Calculations on scheelite-type CaMoO₄ (space group I4₁/a, #88) (+2% isotropic strain within the (001) plane) with SCAN yield a volume of 13.2 Å3/atom. As measured, unstrained CaMoO4 (I41/a) has a volume of 12.98 Å³/atom (diffraction).